crystal & symmetry & case & method & remark & computed band-gap energy [eV] & observed \\
\hline
CaMg2N2 (calcium magnesium nitride) & No. 164 & - & GW (G0W0@PBE) & - & 3.20 & band gap = 3.2 eV (trigonal P-3m1, powder, 300 K, diffuse reflectance) \\
antiperovskite Ca3NSb & - & +3.6% [001] uniaxial strain, lateral dimensions fixed & HSE06 hybrid DFT & - & 1.06 & - \\
TlPd3 & No. 139 & fixed NbPd3 cell & DFT (PBE) & - & 0.00 & - \\
FeS2 (ferrous disulfide) & No. 205 & fixed RuS2 cell & HSE06 hybrid DFT & doubtful & 2.17 & - \\
ordered Hf0.25Ti0.75N & No. 123 & - & HSEsol & - & 0.00 & - \\
hexagonal diamond Si & P63/mmc & +2.25% shear strain between [1-100] and [11-20] & HSE06@PBE & - & 0.70 & unstrained Si (4-layer polytype, P63/mmc): band gap = 1.2 eV (optical transmission) \\
cubic boron monoarsenide & No. 216 & pressure: 12 GPa & LDA (VWN) & - & 1.07 & BAs (cubic (zinc blende), F-43m) at ambient pressure: band gap = 1.82 eV (single crystal, 300 K, UV-visible absorption) \\
Rb2PtC2 & P-3m1 & on the lattice of Cs2PtC2 & HSE06 hybrid DFT & - & 1.57 & - \\